Simulation summary

Calculations on SrPt2Al5 (Immm, No. 71) with r²SCAN yield a mean atomic volume of 19.0 Å3/atom.

Calculations on Mg6Ga2Al (C2/m, No. 12) with r²SCAN yield a mean atomic volume of 19.8 Å3/atom.

With r²SCAN, we obtain for Mg2Co3CrS8 (R-3m, No. 166) a mean atomic volume of 17.2 Å3/atom.

With r²SCAN, we obtain for ScNiRhIn (F-43m, No. 216) a mean atomic volume of 15.9 Å3/atom.

With r²SCAN, we obtain for Pt2PdGe (Fmmm, No. 69) a mean atomic volume of 15.1 Å3/atom.

Calculations on Ti3Pt7 (C2/m, No. 12) with r²SCAN yield a mean atomic volume of 15.2 Å3/atom.

Calculations on Sr3Al2HfO8 (P-3m1) with r²SCAN yield a mean atomic volume of 13.8 Å3/atom.

Calculations on Mg2TiPd9 (P4/mmm, No. 123) with r²SCAN yield a mean atomic volume of 15.1 Å3/atom.

With r2SCAN+rVV10, we obtain for C4H12O3P2 (C2/c) a mean atomic volume of 9.0 Å3/atom.

With r²SCAN, we obtain for Mn6RhPt (P4/mmm) a mean atomic volume of 14.2 Å3/atom.

With r²SCAN, we obtain for Hf3ZrRu2 (P4/mmm) a mean atomic volume of 18.7 Å3/atom.

Calculations on UIrSi (Pnma, No. 62) with r²SCAN yield a mean atomic volume of 18.3 Å3/atom.

Calculations on Rb2SrZrSe4 (P2/m, No. 10) with r2SCAN+rVV10 yield a mean atomic volume of 30.6 Å3/atom.

Calculations on Rb2TlPaF8 (I-4m2) with r²SCAN yield a mean atomic volume of 19.4 Å3/atom.

With r²SCAN, we obtain for Mg4AgAl (I422, No. 97) a mean atomic volume of 20.6 Å3/atom.

With r2SCAN+rVV10, we obtain for VBr4F6 (P21/c) a mean atomic volume of 18.8 Å3/atom.

With r²SCAN, we obtain for RbNaTa2O6 (P4/mmm, No. 123) a mean atomic volume of 12.7 Å3/atom.

Calculations on Ca2Pd2Hg (Immm) with r²SCAN yield a mean atomic volume of 22.5 Å3/atom.

With r²SCAN, we obtain for Pd7GaP2Te2 (I4/mmm, No. 139) a mean atomic volume of 18.1 Å3/atom.

With r²SCAN, we obtain for D019 ZrNi3 a mean atomic volume of 12.8 Å3/atom. Experimentally, it has a volume of 13.13 Å³/atom (diffraction).

Calculations on Y4Cu5Zn3 (Pm, No. 6) with r²SCAN yield a mean atomic volume of 18.3 Å3/atom.

Calculations on CaY2Te4 (Imma) with r2SCAN+rVV10 yield a mean atomic volume of 34.1 Å3/atom.

Calculations on Ag4SbTe (P4/mmm, No. 123) with r²SCAN yield a mean atomic volume of 23.8 Å3/atom.

With r2SCAN+U+rVV10, we obtain for Na2MoBr6 (R-3, No. 148) a mean atomic volume of 28.7 Å3/atom.

With r²SCAN, we obtain for ScHfNb2C4 (R3m, No. 160) a mean atomic volume of 11.8 Å3/atom.

With r²SCAN, we obtain for CrRh2Pt3 (Fddd, No. 70) a mean atomic volume of 14.5 Å3/atom.

With r2SCAN+rVV10, we obtain for KMg4Sb3 (P4/mmm, No. 123) a mean atomic volume of 30.1 Å3/atom.

Calculations on C9H12N2O6 (P1, No. 1) with r2SCAN+rVV10 yield a mean atomic volume of 8.2 Å3/atom.

With r2SCAN+U, we obtain for ZnMn11O16 (C222, No. 21) a mean atomic volume of 11.2 Å3/atom.

Calculations on YAu2Zn (Fm-3m, No. 225) with r²SCAN yield a mean atomic volume of 19.5 Å3/atom.

With r²SCAN, we obtain for BaLaF5 (C2/c, No. 15) a mean atomic volume of 16.5 Å3/atom.

Calculations on RbSmS4 (P4/nbm, No. 125) with r2SCAN+rVV10 yield a mean atomic volume of 24.6 Å3/atom.